DFT results

| Formula | Space group | System | Method | Remark | Result | experiment |
|---|---|---|---|---|---|---|
| monoclinic Cu$_{2}$ZrTe$_{3}$ | C2/m | P = 6 GPa | r²SCAN+rVV10+SOC | - | DOS within ~0.4 eV of E$_{F}$ 0.128 states/eV per atom | - |
| Ga4Al3Sb4As3 | R3m | - | MS-B86bl | - | computed E$_{gap}$ 0.00 eV | - |
| cubic Sc$_{4}$PSe$_{3}$ | Pm-3m | (111) biaxial strain, ε = +1% | PBEsol | - | E$_{strain}$ 1.727 meV/atom; mean in-plane stress (negative in compression) 1.430 GPa | - |
| hexagonal SrAgP | P6$_{3}$/mmc | - | optB88-vdW | - | V/N 23.8 Å³ per atom | volume 23.09 Å³/atom (diffraction) |
| tetragonal TiVMo$_{6}$ | P4/mmm | - | HISS+SOC | - | DOS within ~0.2 eV of E$_{F}$ 0.451 states/eV per atom | - |
| rhombohedral GePb$_{5}$C$_{2}$ | R3m | - | PBEsol | - | DOS within ~0.2 eV of E$_{F}$ 0.327 states/eV per atom | - |
| tetragonal BaSiN$_{2}$ | I-42d | (110) biaxial strain, ε = +0.8% | r2SCAN | without LO-TO splitting | top zone-centre optical mode 992 1/cm | - |
| orthorhombic NbWPd$_{2}$ | Pmmm | - | PBEsol | - | polycrystalline P-wave velocity 5.412 km s⁻¹; transverse wave speed c$_{T}$ in a polycrystalline solid 2.841 km s⁻¹; Debye temperature from elastic constants 381.1 K | - |
| orthorhombic YAgTe$_{2}$ | P2$_{1}$2$_{1}$2$_{1}$ | - | r2SCAN | - | E$_{form}$ -1.10 eV per atom | - |
| monoclinic TaReMoP$_{3}$ | Cm | - | HSE06 | - | DOS within ~0.2 eV of E$_{F}$ 0.328 states/eV per atom | - |
| A15 trichromium silicide | - | - | SevenNet-0 (machine-learned potential) | - | E$_{form}$ -0.44 eV per atom | formation enthalpy -138.1 kJ/mol (A15) |
| cubic AgZrRuRh | F-43m | - | LDA | - | computed E$_{gap}$ 0.00 eV | - |
| 1T-PdSe2 | P-3m1 | +2% uniaxial strain along [0001] | rev-vdW-DF2 | without LO-TO splitting | top zone-centre optical mode 221 1/cm | unstrained PdSe2 (orthorhombic puckered pentagonal layered, Pbca): highest zone-centre phonon 271.5 cm⁻¹ (300 K, Raman) |
| tetragonal Sc$_{2}$GaN$_{3}$ | I4/mmm | (001) biaxial strain, ε = +2% | HSE06 | - | computed minimum direct band gap 1.608 eV; E$_{strain}$ 9.124 meV/atom; mean in-plane stress (negative in compression) 6.552 GPa | - |
| orthorhombic SnSb$_{2}$As | Pmm2 | - | HSE06 | - | V/N 27.9 Å³ per atom | - |
| LaY4Si2O12 | C2/m | - | HSE06 | doubtful: the cell and its end members may not have kept one structure | mixing energy relative to Y$_{5}$Si$_{2}$O$_{12}$ and La$_{5}$Si$_{2}$O$_{12}$ in the C2/m structure -5.796 meV/atom | - |